## Hf4GeAlC2 [P-6m2, no. 187]
rev-vdW-DF2 results
electronic DOS in a window of about ±0.2 eV centered on the Fermi energy: 0.362 states/eV per atom

## AlBP2 [C2/m]
rev-vdW-DF2 results
electronic DOS in a window of about ±0.2 eV centered on the Fermi energy: 0.051 states/eV per atom

## ZrLiPb2 [P4/nmm, no. 129], with the lattice vectors of ZrCuPb2
PBEsol results
electronic DOS in a window of about ±0.2 eV centered on the Fermi energy: 0.514 states/eV per atom

## Cd5STe4 [I4/mmm, no. 139], under 1.5 GPa pressure
r2SCAN+rVV10 results
electronic DOS in a window of about ±0.2 eV centered on the Fermi energy: 0.253 states/eV per atom

## W2As3 [C2/m], -0.8% uniaxial strain along [100]
PBE results
electronic DOS in a window of about ±0.2 eV centered on the Fermi energy: 0.373 states/eV per atom
strain energy per atom: 0.477 meV atom⁻¹
uniaxial stress (+ tensile, − compressive): -1.049 GPa

## NbMoS4, atomically thin sheet
GFN1-xTB (tight binding) results
electronic DOS in a window of about ±0.2 eV centered on the Fermi energy: 0.829 states/eV per atom
mean in-plane stiffness (2D Young's modulus): 66.01 N/m

## TaNbAsP [Imm2, no. 44], ε_biax = +1.5% in the (010) plane
PBE results
remark: doubtful
electronic DOS in a window of about ±0.2 eV centered on the Fermi energy: 0.156 states/eV per atom

## Cu4Al3 [C2/m, no. 12]
r2SCAN results
electronic DOS in a window of about ±0.2 eV centered on the Fermi energy: 0.229 states/eV per atom

## InB3N4 [Pmm2, no. 25]
PBE+D3(BJ) results
electronic DOS in a window of about ±0.2 eV centered on the Fermi energy: 0.122 states/eV per atom

## Au2P [Fd-3m, no. 227]
PBEsol results
electronic DOS in a window of about ±0.2 eV centered on the Fermi energy: 0.259 states/eV per atom

## CaCu5-type GdCu5, under uniaxial strain of +2% in the [11-20] direction, other dimensions fixed
PBEsol results
electronic DOS in a window of about ±0.2 eV centered on the Fermi energy: 0.619 states/eV per atom
spin polarization P close to the Fermi level: 2.62 %
maximum spin magnetic moment on a single atom: 6.822 μB
strain energy per atom: 2.534 meV atom⁻¹
uniaxial stress (+ tensile, − compressive): 3.243 GPa

## Pt3PdZn4 [Pmm2]
PBEsol results
electronic DOS in a window of about ±0.2 eV centered on the Fermi energy: 0.239 states/eV per atom

## Ni2CuInSb [P3m1]
r2SCAN results
electronic DOS in a window of about ±0.2 eV centered on the Fermi energy: 0.337 states/eV per atom

## LiPdIn2 [Fm-3m, no. 225]
PBEsol results
electronic DOS in a window of about ±0.2 eV centered on the Fermi energy: 0.258 states/eV per atom
average electron speed at the Fermi level: 10.58 10⁵ m/s
modulus of rigidity (Hill average): 31.94 GPa
modulus of elasticity (Hill average): 84.84 GPa
single-crystal elastic constant C11: 99.08 GPa
single-crystal elastic constant C12: 73.93 GPa

## Na2H [P-3m1]
PBE+D3 results
electronic DOS in a window of about ±0.2 eV centered on the Fermi energy: 0.175 states/eV per atom
average electron speed at the Fermi level: 7.619 10⁵ m/s

## face-centered cubic Ru
PBE results
electronic DOS in a window of about ±0.2 eV centered on the Fermi energy: 1.058 states/eV per atom
average electron speed at the Fermi level: 6.927 10⁵ m/s

## AuGaOS [P3m1], on the lattice of AgGaOS
PBE results
electronic DOS in a window of about ±0.2 eV centered on the Fermi energy: 0.527 states/eV per atom

## TiLaO3 [R-3, no. 148]
PBEsol results
electronic DOS in a window of about ±0.2 eV centered on the Fermi energy: 0.501 states/eV per atom
spin polarization P close to the Fermi level: 95.36 %
maximum spin magnetic moment on a single atom: 0.730 μB
expt.: TiLaO3 (orthorhombically distorted perovskite, Pnma): ordered moment = 0.46 μB (for Ti, neutron scattering)

## FePtAuNi [Pmmm, no. 47]
r2SCAN results
remark: not the ground state
electronic DOS in a window of about ±0.2 eV centered on the Fermi energy: 0.651 states/eV per atom
average electron speed at the Fermi level: 3.152 10⁵ m/s
spin polarization P close to the Fermi level: -68.11 %
maximum spin magnetic moment on a single atom: 3.436 μB

## ZrTiN2 [P4/mmm]
PBE results
electronic DOS in a window of about ±0.2 eV centered on the Fermi energy: 0.421 states/eV per atom
average electron speed at the Fermi level: 7.263 10⁵ m/s

## Bi3P [Cm, no. 8]
AM05 results
remark: doubtful
electronic DOS in a window of about ±0.2 eV centered on the Fermi energy: 0.058 states/eV per atom

## TiRu3Al2 [P-3m1]
LDA results
electronic DOS in a window of about ±0.2 eV centered on the Fermi energy: 0.619 states/eV per atom

## TaWS4, atomically thin sheet, ε_biax = -3% in plane
PBEsol results
electronic DOS in a window of about ±0.2 eV centered on the Fermi energy: 0.499 states/eV per atom

## TaMo3 [Cmmm, no. 65]
LDA results
electronic DOS in a window of about ±0.2 eV centered on the Fermi energy: 0.471 states/eV per atom
average electron speed at the Fermi level: 7.226 10⁵ m/s

## HgPbTe2 [P4/mmm]
r2SCAN results
electronic DOS in a window of about ±0.2 eV centered on the Fermi energy: 0.332 states/eV per atom
average electron speed at the Fermi level: 5.987 10⁵ m/s

## Fe3Co2Ni [P-3m1, no. 164]
r2SCAN results
electronic DOS in a window of about ±0.2 eV centered on the Fermi energy: 1.136 states/eV per atom
spin polarization P close to the Fermi level: -75.58 %
maximum spin magnetic moment on a single atom: 3.054 μB

## Li2CuAlAs2 [R3m], at 10 GPa
PBE results
electronic DOS in a window of about ±0.2 eV centered on the Fermi energy: 0.076 states/eV per atom

## Si2CGe [P3m1, no. 156]
PBE results
electronic DOS in a window of about ±0.2 eV centered on the Fermi energy: 0.188 states/eV per atom

## hcp Mg [P6_3/mmc, no. 194]
PBEsol results
electronic DOS in a window of about ±0.2 eV centered on the Fermi energy: 0.407 states/eV per atom
average electron speed at the Fermi level: 9.608 10⁵ m/s
T_m: 944.6 K
expt.: melting point = 923 K (CRC Handbook value)

## TaNbNi2Al4 [Cm, no. 8], under 2.5 GPa pressure
WC results
electronic DOS in a window of about ±0.2 eV centered on the Fermi energy: 0.751 states/eV per atom

## Ca2AgGe [Amm2, no. 38]
PBEsol results
electronic DOS in a window of about ±0.2 eV centered on the Fermi energy: 0.602 states/eV per atom
average electron speed at the Fermi level: 3.783 10⁵ m/s

## hcp Ag [P63/mmc]
revPBE results
electronic DOS in a window of about ±0.2 eV centered on the Fermi energy: 0.291 states/eV per atom
average electron speed at the Fermi level: 13.23 10⁵ m/s